Calculated properties

Formula; Symmetry; System; observed; Theory; Remark; Result
LaAgOS (lanthanum silver oxysulfide); P3m1; +1.2% axial strain in the [1-100] direction; -; PBE; -; calculated energy band gap 0.3 eV
Ba2ZrTiO6; P4/mmm; at 8 GPa; -; PBEsol; -; average volume per atom 13 Å^3/atom
Ti3Al5; Pmmm; +1.5% biaxial strain in the (001) plane; -; MACE-MPA-0 (machine-learned potential); -; "strain energy 4.114 meV/atom; mean biaxial stress (tension positive) 2.641 GPa"
hcp Zn; P63/mmc; -; volume 15.21 Å³/atom (diffraction); PET-OMAD-S (machine-learned potential); -; average volume per atom 14 Å^3/atom
TiSiO4; C2; -; -; PBEsol; doubtful; hole effective mass (harmonic mean over directions) 2.067 m₀
cubic barium metastannate; Pm-3m; -; density 7.232 g/cm³ (perovskite type, X-ray cell volume), a = 4.1 Å (perovskite); PBEsol; -; "mass density 7.201 g cm⁻³; avg. NN distance rNN 2.232 Å; cell length a 4.123 Å; avg. NN distance at the Ba site (5 neighbors) 2.916 Å"
AlGa2ScO6; R3; -; -; MACE-MPA-0 (machine-learned potential); -; bulk modulus B 185 GPa
CdS (cadmium monosulfide); P6_3/mmc; -; -; revPBE+D3(BJ); doubtful: it includes the strain energy of another functional's geometry; total energy with respect to the P63mc structure 49.50 meV/atom
Al2Ga2SbPAs2; Fmm2; -; -; r²SCAN; -; average volume per atom 24 Å^3/atom
h-boron nitride; -; -0.8% axial strain in the [1-100] direction; -; rVV10; -; mean transverse normal strain 0.064 %
Cs2Tl2I3Cl3; R3m; +1% biaxial strain in the (0001) plane; -; PBEsol; doubtful; effective mass of electrons 0.27 m₀
ordered Cd0.5Zn0.5O; Cm; +0.5% axial strain in the [010] direction; -; PET-MAD-S 1.6 (machine-learned potential); -; average volume per atom 14 Å^3/atom
ReMoS2Te2; P3m1; -; -; rVV10; -; "mass density 7.587 g cm⁻³; avg. NN distance rNN 2.550 Å; cell length a 3.385 Å; unit-cell parameter c 13.26 Å; avg. NN distance at the Re site (6 neighbors) 2.610 Å"
WNbAsP3; Cm; -; -; PET-OMAD-S (machine-learned potential); -; average volume per atom 16 Å^3/atom
SnAlZn5Ag; R3m; -; -; PBE+D3(BJ); -; average volume per atom 17 Å^3/atom
HfSiC2; P6_3mc; biaxial ε∥ = +0.8%, (0001) plane; -; PBE; -; effective mass of electrons 0.32 m₀
FeSn2 (iron distannide); Fmmm; +1% axial strain in the [001] direction; -; PBE; -; "cell length a 5.384 Å; lattice constant b 9.251 Å; unit-cell parameter c 9.273 Å; mass density 8.435 g cm⁻³; avg. NN distance rNN 2.763 Å; distance from tin to the closest atom in its first coordination shell 2.797 Å"
ordered MoS1.5Se0.5; P3m1; -; -; LDA; -; E_f -1.1 eV atom⁻¹
PdPtSi2; Pmn2_1; -3% axial strain in the [100] direction; -; r²SCAN; -; calculated energy band gap 0.0 eV
MnTiSr2O6; P4/mmm; biaxial ε∥ = -1.6%, (001) plane; -; PBEsol; not the ground state; "cell length a 3.795 Å; unit-cell parameter c 7.730 Å; mass density 5.577 g cm⁻³; avg. NN distance rNN 2.049 Å; distance from oxygen to the closest atom in its first coordination shell 1.887 Å; maximum distance from O to its first-shell neighbors 1.978 Å"
AlIn2ScO6; R3; -; -; PBEsol; -; E_f -2.4 eV atom⁻¹
TaSiC2; P3m1; -4.5% axial strain in the [11-20] direction; -; LDA; -; "cell length a 3.171 Å; unit-cell parameter c 16.56 Å; mass density 8.291 g cm⁻³; avg. NN distance rNN 1.931 Å; distance from tantalum to the closest atom in its first coordination shell 2.015 Å; maximum distance from Ta to its first-shell neighbors 2.142 Å"
HNiS2; Cmcm; in the unit cell of HFeS2; -; r²SCAN; -; calculated energy band gap 0.0 eV
ordered Hf0.5Zr0.5S2; P-3m1; biaxial ε∥ = +1.5%, (0001) plane; -; r2SCAN+rVV10; -; calculated energy band gap 1.3 eV
CuGdLaO4; I4mm; biaxial ε∥ = -1.5%, (001) plane; -; PBE; -; net magnetization 1.0 μB/atom
WTaCN; Pmm2; -; -; PBE; -; "cell length a 2.869 Å; lattice constant b 2.952 Å; unit-cell parameter c 5.094 Å; mass density 15.04 g cm⁻³; avg. NN distance rNN 2.204 Å"
ZrTiCl8; P2; -; -; PBE+D3(BJ); -; static dielectric constant 7
AuCuSn8; C222; +2% uniaxial strain along [100], other dimensions held; -; optB88-vdW; -; "strain energy 2.422 meV/atom; uniaxial tensile stress (negative in compression) 1.298 GPa"
Al2InN2As; I-4m2; -; -; PBE+D3; doubtful: it includes the strain energy of another functional's geometry; E_f -0.4 eV atom⁻¹
eta2-CuAl; C2/m; biaxial ε∥ = -2.4%, (001) plane; unstrained CuAl (C2/m): volume 14.03 Å³/atom (diffraction); EAM (force field); -; average volume per atom 13 Å^3/atom
Mn3CoO7; R-3; -; -; PBE+U; -; "cell length a 7.675 Å; unit-cell parameter c 14.49 Å"
cubic ruthenium ditelluride; -; -; -; PET-OMat-S (machine-learned potential); -; "polycrystalline shear modulus in the Voigt-Reuss-Hill approximation 75.38 GPa; Young's modulus E in the Hill approximation 184.9 GPa; elastic stiffness c11 237.3 GPa; elastic stiffness c12 50.18 GPa; elastic stiffness c44 65.22 GPa; Poisson's ratio (Hill) 0.226"